Calculated properties

When Zr6NS8O33F9 [P1] is calculated with HSE06, the calculated least direct gap is 2.92 eV and the calculated band gap with spin-orbit coupling is 2.92 eV. When Mg5Sn3Ge2P10 [Pna21] is calculated with HSE06, the calculated least direct gap is 2.37 eV. We ran HSE06 on LiAgSn<sub>2</sub>F<sub>10</sub>·2H<sub>2</sub>O [P1, no. 1] and found that its calculated least direct gap is 4.46 eV and its calculated band gap with spin-orbit coupling is 4.28 eV. When β-Cr<sub>2</sub>P<sub>2</sub>O<sub>7</sub> is calculated with r2SCAN+U, the calculated least direct gap is 2.37 eV. We ran HSE06 on NiO [Fm-3m] and found that its calculated least direct gap is 4.99 eV and its density is 6.82 g/cm³. Measurements on it find a density of 6.67 g/cm³ (slightly nickel-deficient). Measurements on NiO (R-3m) find a band gap of 4.0 eV (powder, O K-edge x-ray emission and absorption). When CaZr(BO<sub>3</sub>)<sub>2</sub> [R-3, no. 148] is calculated with HSE06, the calculated least direct gap is 6.29 eV. When Hf<sub>3</sub>N<sub>4</sub> [Fd-3m, no. 227] is calculated with r2SCAN, the calculated least direct gap is 1.45 eV. In the lab, Hf3N4 (cubic (c-Hf3N4), I-43d) shows a band gap of 1.8 eV. When Y<sub>2</sub>TaS<sub>5</sub> [P-1, no. 2] is calculated with r2SCAN+rVV10, the calculated least direct gap is 0.78 eV. We ran r2SCAN on GeTcO<sub>4</sub> [Cmmm, no. 65] and found that its calculated least direct gap is 1.26 eV. When NiAl<sub>3</sub>O<sub>6</sub> [P1, no. 1] is calculated with r2SCAN, the calculated least direct gap is 0.69 eV. When GdIrO3 [R-3] is calculated with r2SCAN, the calculated least direct gap is 1.98 eV. We ran HSE06 on Be<sub>3</sub>As<sub>2</sub> [I-42d, no. 122] and found that its calculated least direct gap is 1.11 eV. When NaAgXeO<sub>2</sub> [P2<sub>1</sub>/c, no. 14] is calculated with r2SCAN, the calculated least direct gap is 1.26 eV. When ScSiO<sub>2</sub>N [Pna2<sub>1</sub>, no. 33] is calculated with HSE06, the calculated least direct gap is 5.33 eV. When Rb<sub>3</sub>Sb<sub>2</sub>I<sub>6</sub>Br<sub>3</sub> [P-3m1, no. 164] is calculated with HSE06, the calculated least direct gap is 1.95 eV. We ran r2SCAN+rVV10 on Nb<sub>2</sub>MoO<sub>7</sub> [I4mm, no. 107] and found that its calculated least direct gap is 0.98 eV. We ran r2SCAN on SrV<sub>3</sub>NSe<sub>4</sub> [Amm2, no. 38] and found that its calculated least direct gap is 0.35 eV. We ran r2SCAN+rVV10 on GaCl<sub>2</sub>F [Immm, no. 71] and found that its calculated least direct gap is 4.19 eV. When SrTe [P63/mmc] is calculated with HSE06, the calculated least direct gap is 2.92 eV. Experimentally, SrTe (Fm-3m) has a smallest direct gap of 3.6 eV (optical spectroscopy). When La<sub>3</sub>LuO<sub>6</sub> [P-6m2, no. 187] is calculated with r2SCAN, the calculated least direct gap is 3.22 eV. When Ba2V3(BF4)F18 [R3] is calculated with HSE06, the calculated least direct gap is 4.56 eV, the density is 1.67 g/cm³ and the energy above competing phases is 46 meV/atom. When Al2SeF4 [Cmcm] is calculated with r2SCAN+rVV10, the calculated least direct gap is 3.72 eV. We ran HSE06 on Sr<sub>4</sub>Ca<sub>4</sub>Ti<sub>3</sub>Ge<sub>5</sub>O<sub>24</sub> [I4<sub>1</sub>/a, no. 88] and found that its calculated least direct gap is 3.92 eV and its calculated band gap with spin-orbit coupling is 3.91 eV. We ran HSE06 on CO2 [Pbcn] and found that its calculated least direct gap is 8.42 eV.